Calculated properties

## Ga4NAs2Sb (I-42m, tetragonal)
MACE-MPA-0 (machine-learned potential) results
c44: 36.62 GPa
Voigt-Reuss-Hill Poisson ratio ν_VRH: 0.283
polycrystalline longitudinal sound velocity: 4.289 km s⁻¹
polycrystalline shear wave velocity: 2.359 km s⁻¹
θD from elastic constants: 282.4 K

## Pt2CaSrGe2Si4 (Amm2, orthorhombic)
DFT-PBEsol results
bulk modulus B0: 102 GPa

## HgMgO2 (R-3m, rhombohedral), at 16 gigapascals
DFT (r2SCAN) results
average volume per atom: 12 A^3/atom

## AlSc2LuO6 (R3, rhombohedral)
DFT (r2SCAN) results
theoretical density: 5.706 g cm⁻³
mean nearest-neighbour (NN) spacing: 1.991 Å
cell length a: 5.269 Å
unit-cell edge length c: 14.09 Å
average bond length from Sc to its 6 closest atoms: 2.131 Å
average bond length from Al to its 6 closest atoms: 1.956 Å

## TiFe2Si (Fm-3m)
hybrid DFT (HSE06) results
remark: without LO-TO splitting
highest optical phonon frequency at Γ: 352 cm⁻¹

## Zn2Pt3Nb (P4/mmm, tetragonal)
DFT-PBEsol results
average volume per atom: 15 A^3/atom

## Pb3SnSTeSe2 (Pmm2, orthorhombic)
DFT-PBEsol results
lowest optical-branch frequency at the BZ center (negative for an imaginary mode): 26.10 cm⁻¹

## WScN3 (P21/m, monoclinic)
PET-OMAD-S (machine-learned potential) results
remark: without LO-TO splitting
highest optical phonon frequency at Γ: 958 cm⁻¹

## Ge3Si5 (R3m, rhombohedral)
DFT (LDA) results
remark: doubtful: it includes the strain energy of another functional's geometry
formation energy per atom: 0.0 eV atom⁻¹

## Sn2Ru (I4/mcm, tetragonal), +2% (110) biaxial strain
optB88-vdW results
average volume per atom: 21 A^3/atom
experimental value: unstrained Sn2Ru (I4/mcm): volume = 19.37 Å³/atom (diffraction)

## AgScSSe (R3m, rhombohedral)
SevenNet-l3i5 (machine-learned potential) results
bulk modulus B0: 63 GPa

## BiBaK (F-43m, cubic)
DFT-PBEsol results
bulk modulus B0: 19 GPa